formula, space group, system, theory, remark, result, observed
Ti2GeO6, C2, -, PBEsol, doubtful, directionally averaged hole effective mass (harmonic mean) 2.511 m₀, -
TiMoNi4, C2/m, "(110) surface, 7.5 Å film", PBEsol, -, DOS near EF (about ±0.2 eV) 0.933 states/eV per atom, -
Si4Ge3C, "P-43m, cubic", -, PET-OMat-S (machine-learned potential), -, transverse acoustic velocity vT in polycrystalline form 3.624 km s⁻¹; θD from the mean sound velocity 454.3 K, -
zinc-blende SiGe, F-43m, -, vdW-DF-cx, -, cell volume per atom 22.0 Å3/atom, -
MoReS4, Cc, -, r2SCAN+D3(BJ), -, heat of formation -0.73 eV atom⁻¹, -
HfZrSnSe6 (hafnium zirconium tin selenide), "P3m1, trigonal", "Bi_{Se} (site 6 of 6), 1 in 24", PBE+D3(BJ), -, energy of substitution 2.56 eV, -
Na3LiAl4O8 (sodium lithium aluminum oxide), "C2, monoclinic", "V_{Na}^{×} (site 2 of 2), 32-atom cell, from the pure elements", PBE, doubtful: it includes the strain energy of another functional's geometry, defect formation enthalpy ΔHf 3.97 eV, -
NaBi, -, "(110) film, about 12 Å thick ({100} on the underlying cubic axes), with Ag for the outermost Na", RPBE, doubtful, DOS near EF (about ±0.2 eV) 0.539 states/eV per atom, -
CdMnCl4 (cadmium manganese chloride), "P2/m, monoclinic", "ultrathin sheet, 1 layer", r2SCAN+rVV10, -, largest local spin magnetic moment μ_spin 4.535 μ_B, -
TaRhTe4 (tantalum rhodium telluride), "Pmn21, orthorhombic", "ultrathin sheet, 2 layers", r2SCAN+D3(BJ), -, computed bandgap energy 0.00 eV, -
B2 ScRu(110) surface, "Pm-3m, cubic", 18.2 Å film, PET-MAD-S 1.6 (machine-learned potential), -, surface energy γ 2.14 J/m2, -
wurtzite GaAs, P63mc, "(10-10) surface, 7.0 Å film", LDA, doubtful: it includes the strain energy of another functional's geometry, surface energy γ 0.69 J/m2, "GaAs (F-43m): surface energy = 0.76 J/m² (single crystal, (110) face, double cantilever beam)"
monoclinic gallium sesquisulfide, "Cc, monoclinic", -, PBE, -, computed bandgap energy 1.58 eV, band gap = 3.4 eV
Ca4Si6BC, "R3, rhombohedral", -, PBEsol, doubtful: it includes the strain energy of another functional's geometry, enthalpy of mixing ΔH_mix from the R32 end members Ca2Si3C and Ca2Si3B -13.52 meV per atom, -
GeS (germanium(II) sulfide), -, ultrathin sheet, PBEsol, doubtful: it relaxed to a cell whose proportions differ from the given one's by over 8%, ionization potential 4.96 eV, -
ordered W0.5Mo0.5S2, "P-6m2, hexagonal", "V_{W}^{×}, under +2% of biaxial strain in the (0001) plane, 24-atom cell", PBE+D3(BJ), -, mean outward relaxation of the nearest neighbours around the defect 0.025 Å; largest displacement of a host atom 0.090 Å, -
NiSi (nickel monosilicide), "Pmmn, orthorhombic", "(010) surface, 9.9 Å film", PW91, doubtful: it includes the strain energy of another functional's geometry, surface energy γ 1.55 J/m2, -
LaRu3Si2 (lanthanum ruthenium silicide), "P6/mmm, hexagonal", -, LDA, -, DOS near EF (about ±0.4 eV) 0.918 states/eV per atom, -
ordered Ta0.5Nb0.5N, "P-6m2, hexagonal", "C_{N}, 1 in 18", PBEsol, -, DOS near EF (about ±0.4 eV) 0.224 states/eV per atom, -
NbW3S8 (niobium tungsten sulfide), "P-6m2, hexagonal", "V_{S}^{×} (site 2 of 4), 36-atom cell", GFN1-xTB (tight binding), "doubtful: the average over energy may be far from the value at the Fermi level itself, and can even change the other way", DOS near EF (about ±0.4 eV) 0.264 states/eV per atom, -
FeB-type titanium monoboride, -, "Sc_{Ti}, 1 in 16", r2SCAN+SOC, doubtful: it includes the strain energy of another functional's geometry, energy of substitution 1.14 eV, -
ordered Na0.5K0.5Cl, "R-3m, rhombohedral", -, PET-OMat-S (machine-learned potential), -, cell volume per atom 27.5 Å3/atom, -
CuPt-ordered Al0.5Ga0.5As, -, -, MACE-MPA-0 (machine-learned potential), -, cell volume per atom 23.5 Å3/atom, -
α-GeSe, Pnma, "sheet, 4 layers", LDA, -, ionization potential 4.79 eV, "GeSe (orthorhombic layered, Pnma): ionisation energy = 5.48 eV (XPS)"
rock-salt hafnium monocarbide(001) surface, -, 18.4 Å film, LDA, -, DOS near EF (about ±0.2 eV) 0.127 states/eV per atom, -
RbZn4As3, P4/mmm, "neutral Zn vacancy, 32-atom cell, from the pure elements", r2SCAN, doubtful, defect formation enthalpy ΔHf 1.11 eV, -
SnSSe, "Cm, monoclinic", "Bi_{Sn} (next to 3 S and 3 Se), 12.5% Bi", HSEsol, doubtful, net spin magnetization integrated over the cell 0.500 μ_B; largest local spin magnetic moment μ_spin 0.073 μ_B, -
KO, P-62m, "Cl substituting for O (site 1 of 2), 1 in 18", PBE, -, computed largest Eg near the Fermi energy 2.460 eV; computed highest occupied to lowest unoccupied eigenvalue gap 0.000 eV, -
Hg2SiO4, Fddd, "sheet, 2 layers", PBE+D3(BJ), -, computed bandgap energy 2.74 eV, -
intermetallic TiNbRu2(110) surface, "Fm-3m, cubic", 4.4 Å film, PBE, doubtful, DOS near EF (about ±0.2 eV) 0.870 states/eV per atom, -
InGa2N3 (indium gallium nitride), "Cmc21, orthorhombic", "Si_{Ga} (site 2 of 2), 12.5% Si", PBE, -, "unit-cell parameter a 3.306 Å; b-axis length 17.53 Å; lattice parameter c 5.377 Å; doped-site bond distance d_avg, averaged over the 4 nearest neighbours 1.813 Å; lattice volume change on a per-atom basis -0.746 %", -
Pt2GeSi, Pmn21, "(100) surface, 3.7 Å film", PBE, -, average distance from each atom to its closest neighbor 2.457 Å; separation of the film's two opposite outermost atomic planes 2.994 Å; minimum distance between any two atoms 2.417 Å, -